Simulation summary

compound; space group; case; functional; remark; result; experiment
Pt3Pd3GeSi2; Amm2; -; GGA-PBE; -; electronic density of states near the Fermi level (within about 0.4 eV) 0.208 states/eV per atom; -
C14 ZrMn2; P63/mmc; -; GGA-PBE; doubtful: it includes the strain energy of another functional's geometry; ΔE_f -0.2 eV per atom; formation enthalpy -0.256 eV/atom (powder, high-temperature direct synthesis calorimetry)
HfTi4VN6; P3m1; -; r²SCAN; -; "lattice parameter a 3.025 Å; unit-cell parameter c 14.73 Å"; -
Ag1 Al2 Cu1; No. 160; -; GGA-PBE; -; "electronic density of states near the Fermi level (within about 0.2 eV) 0.296 states/eV per atom; Hill shear modulus 38.68 GPa; Hill-averaged Young's modulus 102.3 GPa; C11 137.0 GPa; C12 73.19 GPa; C13 65.72 GPa"; -
CrB-type zirconium monosilicide; -; (001) facet, film thickness 13.2 Å; MACE-MPA-0 (machine-learned potential); -; surface formation energy 1.9 J m⁻²; -
Ir1 K4 O4; No. 87; (100) facet, film thickness 15.6 Å; r²SCAN+D3(BJ)-ATM; doubtful: it includes the strain energy of another functional's geometry; surface formation energy 0.7 J m⁻²; -
Al2 Ba1 P2; No. 194; Se_{P}, substitution level 1/12; PET-OMAD-S (machine-learned potential); -; substitution energy E_sub -0.6 eV; -
t-zirconium dioxide; -; Nb_{Zr}, 25% Nb-doped, under -0.5% (001) epitaxial strain; GGA-PBEsol; -; total spin magnetic moment of the cell 1 μ_B; -
In6 N5 P1; No. 156; -; PBE+D3; -; electronic density of states near the Fermi level (within about 0.4 eV) 0.067 states/eV per atom; -
rock-salt PbSe; Fm-3m; Ga substituting for Pb, 1 in 16; GGA-PBEsol; doubtful; "total spin magnetic moment of the cell 0.399 μ_B; max. atomic spin moment m_s 0.087 μ_B"; -
Mo1 Ti1; No. 65; (010) facet, film thickness 7.0 Å; EAM (force field); -; surface formation energy 1.8 J m⁻²; -
ordered PbS0.5Se0.5; No. 129; (100) facet, film thickness 4.3 Å; WC; doubtful: it includes the strain energy of another functional's geometry; surface formation energy 0.3 J m⁻²; -
As1 In3 P1 Sb1; No. 44; (100) facet, film thickness 6.5 Å; HSE; -; calculated direct gap E_g,dir 1.258 eV; -
Al2 Ru1; No. 139; (110) facet, film thickness 17.8 Å; r²SCAN; -; vacuum work function 4.4 eV; -
InGaSeTe; R3m; -; PET-OMat-S+D3(BJ) (machine-learned potential); -; volume 29 A^3/atom; -
tetradymite-type Sb2SeTe2; No. 166; free-standing 2D crystal, layer count 1; HSEsol; -; EA 4.3 eV; -